LiAlSe2 (I-42d) by evGW0@r²SCAN => theoretical Eg (direct) 4.631 eV; vs observed: LiAlSe2 (Pna21): band gap 3.6 eV (powder, optical band gap)
Hf3 O1 Ta1 (Pm-3m), uniaxially strained by +4.5% along [110], zero transverse strain by GGA-PBEsol (remark: without LO-TO splitting) => maximum zone-center phonon frequency (no LO-TO splitting) 487 cm⁻¹
Lu1 Ni2 Sb2 Y1 (P-4m2), (1,1) superlattice by GGA-PBEsol => E_f -0.9 eV/atom
ZnAl2Se4 (zinc aluminum selenide) (I-4) by evGW0@PBEsol => theoretical Eg (direct) 3.696 eV; vs observed: band gap 3.52 eV (at 13 K, by optical spectroscopy, on a single crystal)
Cu2 P1 Se4 (I-42m) by SevenNet-l3i5 (machine-learned potential) (remark: without LO-TO splitting) => maximum zone-center phonon frequency (no LO-TO splitting) 368 cm⁻¹
Cl1 Lu1 O4 Sb2 (P4/mmm), ε_biax = +1.6% in the (100) plane by GGA-PBEsol => lowest zone-centre optic mode frequency (negative when imaginary) 67.09 cm⁻¹, relative permittivity εr (electronic contribution, averaged over directions) 6.169, directionally averaged long-wavelength refractive index 2.484
Al1 In1 N6 Sc4 (Amm2) by r²SCAN => cell volume per atom 11 Å3/atom
Cs1 Li2 Sb1 (Amm2) by GGA-PBEsol => bulk modulus B 17 GPa
Cl3 P1 Sr3 (Pm-3m) by r²SCAN => E_f -2.3 eV/atom
RhPdO2 delafossite, uniaxial [11-20] strain of -1% by HSE => theoretical bandgap energy 0.0 eV; vs observed: unstrained RhPdO2 (R-3m): band gap 0 eV (metallic, no gap)
O1 Pb2 Se1 (I-42d) by PBE0 => cell volume per atom 29 Å3/atom
In2B2P3Sb (R3m) by r²SCAN+SOC => theoretical bandgap energy 0.0 eV
In3GaSbAs3 (Amm2) by r²SCAN+rVV10 (remark: doubtful: the gap is so narrow that the bands may be crossed or inverted) => theoretical bandgap energy 0.1 eV
C1 Nb1 Ta1 (P2_1/m) by vdW-DF2 => DOS within ~0.2 eV of EF 0.307 states/eV per atom
Cu1 P2 Si1 (I-42d) by HSE => theoretical bandgap energy 0.0 eV
Ga2Al2AsSb3 (P3m1) by r²SCAN => unit-cell edge length a 4.261 Å, lattice parameter c 14.07 Å, ρ 4.754 g/cm3, average nearest-neighbor distance 2.587 Å, minimum distance from Al to its nearest neighbors 2.635 Å, maximum first-shell bond length around aluminum 2.676 Å
V2PtS4Se2 (P3m1), on the lattice of Sn2PtS4Se2 by LDA => DOS within ~0.2 eV of EF 0.753 states/eV per atom, degree of spin polarisation around EF 85.73 %, maximum atom-resolved spin moment 1.249 μ_B
Ca2InGaN2 (P4mm), at 6 GPa by r²SCAN => unit-cell edge length a 3.524 Å, lattice parameter c 7.712 Å, ρ 5.075 g/cm3, average nearest-neighbor distance 2.077 Å, minimum distance from Ca to its nearest neighbors 2.331 Å, maximum first-shell bond length around calcium 2.499 Å
Al4 O8 Sn1 (C2/m) by r²SCAN => relative permittivity εr (electronic contribution, averaged over directions) 3.059, directionally averaged long-wavelength refractive index 1.749
Mn (manganese) (R-3m), ε_biax = -2% in the (0001) plane by HSE (remark: without LO-TO splitting) => maximum zone-center phonon frequency (no LO-TO splitting) 284 cm⁻¹
Zr2Pt2S2Te5Se (Cm) by r²SCAN+D3(BJ) => DOS within ~0.4 eV of EF 0.234 states/eV per atom, mixing enthalpy with respect to Pm ZrPtSSe3 and Pm ZrPtSTe3 23.84 meV per atom
Cs1 O8 S2 Y1 (P-3m1) by HSE => E_f -2.3 eV/atom
N3 Sr1 Ti2 (Immm) by r²SCAN => electron-phonon coupling strength λ 0.349, conduction-electron mean free path at 300 K 5.271 nm
Al3 Sc2 (P4/m) by HSE => bulk modulus B 82 GPa
Ag1 Cu1 Fe2 O4 (P-6m2) by AM05+SOC => DOS within ~0.2 eV of EF 0.850 states/eV per atom, maximum atom-resolved spin moment 1.040 μ_B, maximum absolute site-resolved orbital moment m_orb 0.116 μ_B
La2NiSn3 (Pmm2) by r²SCAN => cell volume per atom 27 Å3/atom
Au1 Cu1 Zn1 (P3m1) by GGA-PBEsol => cell volume per atom 14 Å3/atom
As3 B1 In6 P4 (R3m) by PET-OMat-S (machine-learned potential) => lowest zone-centre optic mode frequency (negative when imaginary) 28.24 cm⁻¹
IrPt2Ag (Pmmm) by HSE (remark: without LO-TO splitting) => maximum zone-center phonon frequency (no LO-TO splitting) 194 cm⁻¹
Al3 As2 Ga2 P3 (Imm2), keeping the Ga2Al3P3Sb2 lattice by HSE => theoretical bandgap energy 2.1 eV
Ag1 La1 Sb1 (P-6m2) by r²SCAN => lowest zone-centre optic mode frequency (negative when imaginary) 18.17 cm⁻¹
Br4 Cs1 K2 Rb1 (P2/m), keeping the CsRbK2Cl4 lattice by r²SCAN => lowest zone-centre optic mode frequency (negative when imaginary) 23.26 cm⁻¹, relative permittivity εr (electronic contribution, averaged over directions) 2.632, directionally averaged long-wavelength refractive index 1.623